PBEsol predicts that As₂Cd₂CsNa (P-3m1) has a heat of formation of -0.4 eV atom⁻¹.
vdW-DF3-opt1 predicts that Ba₃MoO₆ (C2/m) has a V/N of 17 A^3/atom.
r2SCAN+rVV10 predicts that Br₂Sn (C2/m) has a V/N of 31 A^3/atom.
LDA predicts that Sc2Se3 (C2/c) (on the lattice of Sc2S3) has a density of electronic states g(E) within roughly 0.2 eV on either side of the Fermi level of 0.068 states/eV per atom.
r2SCAN predicts that CuGaHg₂S₄ (I-4) (remark: without LO-TO splitting) has a highest phonon wavenumber at q = 0 (without LO–TO splitting) of 339 cm-1.
PBEsol gives AlTaO4 (C2/c) a V/N of 9 A^3/atom. When AlTaO4 (C2/m) is measured, the volume is 11.73 Å³/atom (diffraction).
PBEsol gives Ag₃AuSe₂ (R-3c) (lattice fixed to that of Na₃AuSe₂) (remark: doubtful) an ε_∞ (isotropic average) of 11.03 and a long-wavelength index of refraction (isotropic average) of 3.321.
r2SCAN predicts that O₂Sr (I4/mmm) has an ε_∞ (isotropic average) of 3.102, a long-wavelength index of refraction (isotropic average) of 1.761 and a birefringence (n_e − n_o) of 0.082.
HSE06 predicts that In₂MnSc₃ (P4/mmm) (remark: doubtful: the run may have ended in a false, metastable or unconverged electronic or spin state) has a spin polarization near the Fermi level of -21.52 %.
MACE-MPA-0 (machine-learned potential) predicts that Hg₄S₂SeTe (I-42m) has a V/N of 31 A^3/atom.
PBEsol gives VPd3 (Pm-3m) an elastic Debye temperature θ_D of 413.3 K.
r2SCAN predicts that alpha-O₂Te has an a of 4.845 Å, a cell parameter along the c axis of 7.702 Å, a calculated density of 5.864 g/cc and an average nearest-neighbour interatomic distance of 1.885 Å. Experiment gives it a = 4.81, c = 7.613 Å (paratellurite, tetragonal) and a density of 6 g/cm³ (α (paratellurite), single crystal).
r2SCAN gives Pb₅SnTe₆ (C2/m) (remark: doubtful) an electron effective mass of 0.15 m0.
PBEsol predicts that Al₂TaTi (Cmmm) (remark: without LO-TO splitting) has a highest phonon wavenumber at q = 0 (without LO–TO splitting) of 336 cm-1.
PBEsol predicts that Ag₂GaInTe₄ (I-42m) has a V/N of 31 A^3/atom.
PBEsol gives K3ZnF6 (P-1) (-3% biaxial strain in the (001) plane) a min. optical phonon freq. at Γ (imag. as negative) of 49.12 cm-1.